{"formula": "intermetallic NiCu2Al3 (10-10)", "sg": "P-3m1", "case": "14.3 Å film", "xc": "DFT (PBE)", "average DOS within approximately ±0.2 eV of the Fermi level [states/eV per atom]": 0.264}
{"formula": "intermetallic AuCu3Sn4 (10-10)", "sg": "P-3m1", "case": "11.0 Å film", "xc": "DFT (PBEsol)", "average DOS within approximately ±0.2 eV of the Fermi level [states/eV per atom]": 0.472}
{"formula": "AgZn3", "sg": "P-6m2", "xc": "DFT (PBE)", "remark": "doubtful", "average DOS within approximately ±0.2 eV of the Fermi level [states/eV per atom]": 0.209, "mean Fermi speed [10⁵ m/s]": 12.26}
{"formula": "TaNb3", "sg": "Fm-3m", "case": "(110) surface, 6.9 Å film", "xc": "DFT-LDA", "average DOS within approximately ±0.2 eV of the Fermi level [states/eV per atom]": 1.318}
{"formula": "CdGeP2 (cadmium germanium phosphide)", "sg": "R3m", "case": "(11-20) slab, 6.0 Å film", "xc": "DFT (PBEsol)", "average DOS within approximately ±0.2 eV of the Fermi level [states/eV per atom]": 0.349}
{"formula": "intermetallic MoNi (110)", "sg": "P4/mmm", "case": "11.1 Å film", "xc": "rSCAN", "average DOS within approximately ±0.2 eV of the Fermi level [states/eV per atom]": 0.947}
{"formula": "L10 FeNi", "sg": "P4/mmm", "case": "(110) surface, 8.7 Å film", "xc": "PW91", "average DOS within approximately ±0.2 eV of the Fermi level [states/eV per atom]": 0.862, "DOS spin polarization near EF [%]": -57.19, "largest local spin magnetic moment μ_spin [μB]": 2.911}
{"formula": "NiAl (nickel monoaluminide)", "case": "(110)-oriented slab, about 12 Å thick", "xc": "r2SCAN meta-GGA", "average DOS within approximately ±0.2 eV of the Fermi level [states/eV per atom]": 0.461}
{"formula": "zirconium molybdenum telluride ZrMoTe8", "sg": "P422", "xc": "DFT (PBE)", "average DOS within approximately ±0.2 eV of the Fermi level [states/eV per atom]": 0.323, "VRH shear modulus G [GPa]": 21.07, "Hill Young's modulus EH [GPa]": 52.05, "elastic stiffness c11 [GPa]": 76.50, "elastic stiffness c12 [GPa]": 13.36, "elastic stiffness c13 [GPa]": 11.06}
{"formula": "α′-Ag3In", "sg": "Pm-3m", "xc": "DFT (PBE)", "average DOS within approximately ±0.2 eV of the Fermi level [states/eV per atom]": 0.288, "mean Fermi speed [10⁵ m/s]": 12.51}
{"formula": "intermetallic RuIr (110)", "sg": "P4/mmm", "case": "7.6 Å film", "xc": "r2SCAN meta-GGA", "average DOS within approximately ±0.2 eV of the Fermi level [states/eV per atom]": 1.083}
{"formula": "HfTa2C3", "sg": "I4/mmm", "case": "(110) surface, 4.5 Å film", "xc": "DFT (PBEsol)", "average DOS within approximately ±0.2 eV of the Fermi level [states/eV per atom]": 0.358}
{"formula": "intermetallic MnFePtCo (110)", "sg": "P4mm", "case": "8.2 Å film", "xc": "r2SCAN meta-GGA", "average DOS within approximately ±0.2 eV of the Fermi level [states/eV per atom]": 0.468, "DOS spin polarization near EF [%]": -38.84, "largest local spin magnetic moment μ_spin [μB]": 4.087}
{"formula": "lautite (CuAsS)", "case": "(001) slab, 10.9 Å film", "xc": "DFT (PBE)", "average DOS within approximately ±0.2 eV of the Fermi level [states/eV per atom]": 0.431}
{"formula": "barium chromium arsenide BaCr2As2", "sg": "I4/mmm", "xc": "DFT (PBE)", "remark": "not the ground state", "average DOS within approximately ±0.2 eV of the Fermi level [states/eV per atom]": 0.726, "DOS spin polarization near EF [%]": -26.02, "largest local spin magnetic moment μ_spin [μB]": 2.328, "expt.": "ordered moment = 1.88 μB (ThCr2Si2 type tetragonal, for Cr, 2 K, powder neutron diffraction)"}
{"formula": "intermetallic AuIn2 (100)", "sg": "P4/nmm", "case": "3.5 Å film", "xc": "r2SCAN+rVV10", "average DOS within approximately ±0.2 eV of the Fermi level [states/eV per atom]": 0.385}
{"formula": "L10 iron platinum (101)", "case": "4.4 Å film", "xc": "DFT (PBEsol)", "average DOS within approximately ±0.2 eV of the Fermi level [states/eV per atom]": 0.983, "DOS spin polarization near EF [%]": -60.71, "largest local spin magnetic moment μ_spin [μB]": 3.113}
{"formula": "Pb2CGe", "sg": "R3m", "xc": "DFT (PBE)", "average DOS within approximately ±0.2 eV of the Fermi level [states/eV per atom]": 0.269, "mean Fermi speed [10⁵ m/s]": 5.508}
{"formula": "L10 NiCu (110)", "case": "8.7 Å film", "xc": "DFT (PBE)", "remark": "doubtful", "average DOS within approximately ±0.2 eV of the Fermi level [states/eV per atom]": 1.443}
{"formula": "FePd", "sg": "R-3m", "case": "(11-20) surface, 5.3 Å film", "xc": "DFT (PBE)", "average DOS within approximately ±0.2 eV of the Fermi level [states/eV per atom]": 0.855, "DOS spin polarization near EF [%]": -68.58, "largest local spin magnetic moment μ_spin [μB]": 3.114}
{"formula": "NdCo2Ge2", "sg": "I4/mmm", "case": "(101) surface, 7.3 Å film", "xc": "DFT (PBEsol)", "remark": "not the ground state", "average DOS within approximately ±0.2 eV of the Fermi level [states/eV per atom]": 1.800, "DOS spin polarization near EF [%]": 48.13, "largest local spin magnetic moment μ_spin [μB]": 3.143}
{"formula": "tantalum niobium molybdenum carbide Ta2Nb2Mo2C3", "sg": "C2/m", "case": "(001) slab, 20.9 Å film", "xc": "DFT (PBEsol)", "average DOS within approximately ±0.2 eV of the Fermi level [states/eV per atom]": 0.484}
{"formula": "tungsten palladium silicide WPdSi", "sg": "Pnma", "case": "(010) slab, 7.3 Å film", "xc": "DFT (PBE)", "average DOS within approximately ±0.2 eV of the Fermi level [states/eV per atom]": 0.486}
{"formula": "CoCu2", "sg": "C2/m", "case": "(100) surface, 18.4 Å film", "xc": "r2SCAN meta-GGA", "average DOS within approximately ±0.2 eV of the Fermi level [states/eV per atom]": 0.601, "DOS spin polarization near EF [%]": -49.44, "largest local spin magnetic moment μ_spin [μB]": 1.941}